Computed values

Formula  Space group  System  Functional  Remark  Result  experiment
Mn$_{2}$Al$_{5}$  R$\bar{3}$m  neutral vacant manganese site, 28-atom supercell  vdW-DF-cx  -  density of states within about 0.4 eV of the Fermi level 0.458 states/eV per atom  -
WTa2CN2  No. 156  -  WC  -  density of states within about 0.4 eV of the Fermi level 0.135 states/eV per atom  -
Sr$_{4}$PtAg  P4/mmm  -  DFT (LDA)  -  density of states within about 0.4 eV of the Fermi level 0.552 states/eV per atom  -
Zr$_{2}$RuGe$_{2}$  P4/mbm  -  HSE12s  -  density of states within about 0.4 eV of the Fermi level 0.297 states/eV per atom  -
PtFe  Pmma  -  HISS  -  density of states within about 0.4 eV of the Fermi level 0.382 states/eV per atom; spin polarisation near the Fermi level -44.53 %; largest spin moment on one atom 3.458 μB  PtFe (P4/mmm): ordered moment 2.8 μB (for Fe)
Ti$_{5}$Ni$_{4}$P$_{4}$  P$\bar{1}$  -  hybrid DFT (HSE06)  -  density of states within about 0.4 eV of the Fermi level 0.468 states/eV per atom  -
EuRhSi3  I4mm  neutral Si vacancy (5-fold site), 25-atom cell  DFT (r2SCAN)  -  density of states within about 0.4 eV of the Fermi level 1.251 states/eV per atom; spin polarisation near the Fermi level 72.31 %; net spin moment of the cell 33.55 μB; largest spin moment on one atom 6.373 μB  -
NbRuSi  P$\bar{6}$2m  -  mBEEF  -  density of states within about 0.4 eV of the Fermi level 0.639 states/eV per atom  -
Hf3Ti3CuTe2  P-62m  -  r2SCAN+SOC  -  density of states within about 0.4 eV of the Fermi level 0.654 states/eV per atom  -
La$_{3}$RhPt$_{2}$In$_{3}$  P31m  -  vdW-DF2  -  density of states within about 0.4 eV of the Fermi level 0.718 states/eV per atom  -
CdHgOSe  Pca2$_{1}$  -  GAM  -  density of states within about 0.4 eV of the Fermi level 0.276 states/eV per atom  -
SrMg$_{2}$Sn$_{2}$  Cmme  -  DFT (r2SCAN)  -  density of states within about 0.4 eV of the Fermi level 0.191 states/eV per atom  -
Sr$_{2}$Pt$_{3}$ZnGe$_{4}$  P$\bar{4}$m2  -  DFT (r2SCAN)  -  density of states within about 0.4 eV of the Fermi level 0.395 states/eV per atom  -
Ti$_{2}$MoAl$_{5}$  P4/mmm  hafnium dopant on a titanium site (site 2 of 2), sublattice concentration 1/8  hybrid DFT (HSE06)  -  density of states within about 0.4 eV of the Fermi level 0.396 states/eV per atom  -
LaRhPd$_{2}$Al$_{4}$  R$\bar{3}$m  neutral antisite palladium on the rhodium sublattice, 32-atom supercell  WC  -  density of states within about 0.4 eV of the Fermi level 0.496 states/eV per atom  -
Sc$_{2}$Se  P$\bar{3}$m1  neutral scandium interstitial, 27-atom supercell  DFT (r2SCAN)  doubtful: a label or description may not fit the structure that was computed  density of states within about 0.4 eV of the Fermi level 0.928 states/eV per atom  -
ordered Hf$_{0.5}$Ti$_{0.5}$C  P4/nmm  neutral vacant carbon site (next to 1 Hf and 5 Ti), 32-atom supercell  DFT (r2SCAN)  -  density of states within about 0.4 eV of the Fermi level 0.202 states/eV per atom  -
Zr$_{2}$MoFe$_{3}$  R$\bar{3}$m  titanium dopant on a zirconium site, sublattice concentration 1/12  r2SCAN+rVV10  -  density of states within about 0.4 eV of the Fermi level 0.714 states/eV per atom; spin polarisation near the Fermi level 0.10 %; net spin moment of the cell 0.367 μB; largest spin moment on one atom 2.516 μB  -
ZrTa$_{4}$C$_{3}$  P6$_{3}$/mmc  -  SOGGA11  -  density of states within about 0.4 eV of the Fermi level 0.509 states/eV per atom; elastic constant C11 341.5 GPa; elastic constant C12 208.7 GPa; elastic constant C13 109.2 GPa; elastic constant C33 361.4 GPa; elastic constant C44 -27.61 GPa  -
ZrTi$_{2}$Nb$_{3}$Ni$_{9}$  P1  -  DFT (r2SCAN)  -  density of states within about 0.4 eV of the Fermi level 0.874 states/eV per atom; energy of mixing from Ti2Nb4Ni9 and Zr4Ti2Ni9 in the Cm structure 4.836 meV/atom  -
MgPtPdAg  Pmmm  neutral vacant silver site, 32-atom supercell  hybrid DFT (HSE06)  -  density of states within about 0.4 eV of the Fermi level 0.287 states/eV per atom  -
Nb$_{3}$Cr$_{3}$C  Fd$\bar{3}$m  titanium dopant on a chromium site (6-fold site), sublattice concentration 1/12  DFT (r2SCAN)  doubtful: the average over energy may be far from the value at the Fermi level itself, and can even change the other way  density of states within about 0.4 eV of the Fermi level 0.690 states/eV per atom  -
CdPt$_{2}$Ga  Fmmm  -  DFT (LDA)  -  density of states within about 0.4 eV of the Fermi level 0.317 states/eV per atom  -
Y2PTe  R3m  La substituting for Y (3-fold site), 1 in 14  AM05  -  density of states within about 0.4 eV of the Fermi level 0.441 states/eV per atom  -